At the MS2 level, a two-dimensional structure of InGaS$_2$ (in the InGaSe$_2$ lattice) (remark: doubtful) shows an ionization energy of 6.41 eV.

At the DFT (PBE) level, Ge$_3$Si (C2/m, monoclinic) shows a volume per atom of 23.1 Å³/atom.

At the DFT (PBEsol) level, AgCuO (Cmme) (at 2.5 GPa) (remark: doubtful) shows a calculated energy band gap of 0.24 eV.

According to SevenNet-l3i5 (machine-learned potential), Ta7WCN5 (Amm2) has a bulk modulus K of 292 GPa.

According to GFN1-xTB (tight binding), TiO2 (P3121) has a volume per atom of 17.0 Å³/atom. In the lab, TiO2 (P42/mnm) shows a volume of 10.41 Å³/atom (diffraction).

At the CHGNet 0.3.0 (machine-learned potential) level, Mn$_3$SO$_6$ (R-3, rhombohedral) (remark: not the ground state) shows a volume per atom of 11.0 Å³/atom.

According to r2SCAN meta-GGA, KLaHf2O6 (Pmm2) has a calculated E$_g$ (direct) of 4.381 eV.

At the HSE06 hybrid DFT level, Ag$_2$Al$_2$SSe$_3$ (P3m1, trigonal) shows a calculated energy band gap of 0.00 eV.

According to PBE+U, BaFe$_2$Al$_2$O$_7$ (C2/c, monoclinic) has a lattice parameter along the a axis of 13.73 Å, a cell parameter along the b axis of 9.494 Å, a unit-cell parameter c of 5.769 Å and a ∠(a, c) of the conventional cell of 104.8 degrees.

At the GW (G₀W₀@PBE) level, LaInTe$_3$ (P3m1, trigonal) shows a calculated energy band gap of 0.97 eV.

According to DFT (PBEsol), Fe$_3$SSe$_2$ (P6$_3$/mmc, hexagonal) (remark: doubtful) has a net magnetization of 0.05 μB/atom.

At the DFT-LDA level, iron ditelluride (P6$_3$/mmc, hexagonal) shows a net magnetization of 0.56 μB/atom.

At the PET-MAD-S 1.6 (machine-learned potential) level, Ba$_2$CaAs$_2$ (Cmc2$_1$, orthorhombic) (+1.2% (001) biaxial strain) shows an energy difference ΔE with respect to the unstrained lattice of 1.940 meV atom⁻¹ and an average of the two in-plane principal stresses (tension taken as positive) of 0.717 GPa.

According to r2SCAN meta-GGA, TiTaGe$_2$ (Pmm2, orthorhombic) (+3.6% biaxial (001) strain at constant perpendicular cell length) has a DOS within ~0.2 eV of E$_F$ of 0.449 states/eV per atom and an average v$_F$ of 6.326 10⁵ m/s.

At the DFT (PBEsol) level, In$_4$Al$_2$P$_3$Sb$_3$ (Cm, monoclinic) (+3% (001) biaxial strain) shows a longest center-to-vertex distance in the In coordination polyhedron of 2.833 Å and a strain along the (001) plane normal of -1.834 %.

According to MACE-MPA-0 (machine-learned potential), PbSrHf$_2$O$_6$ (Amm2, orthorhombic) has an E$_f$ of -3.13 eV/atom.